* rock-salt ZnO (space group Fm-3m): r²SCAN volume 9.7 Å³ per atom [measured: ZnO (P63mc): volume 11.90 Å³/atom (293 K, diffraction)]
* Ag2ICl2 (space group Immm): Boltzmann equation in r2SCAN mean width of the phonons, as a share of their frequency, at 300 K by the Boltzmann equation in r2SCAN 9.96 %
* strontium nitride (Sr2N) (space group R-3m), (01-18) surface: r2SCAN+rVV10 surface energy 0.69 J/m²
* bismuth titanium oxide (Bi2TiO5) (space group Cmc21): r2SCAN+rVV10 net moment 0.00 μB per atom
* lead nickel vanadium oxide (PbNi2V2O8) (space group I41cd): HSE06, on the structure from r2SCAN electronic permittivity 4.82
* ZnGaPS (space group Pmn21): r²SCAN volume 20.0 Å³ per atom
* sodium carbide (NaC6) (space group P6/mmm): r²SCAN shear modulus 93 GPa, Young's modulus 224 GPa
* calcium tin oxide (Ca3Sn2O7) (space group Cmc21), (010) surface: r2SCAN+rVV10 surface energy 1.45 J/m²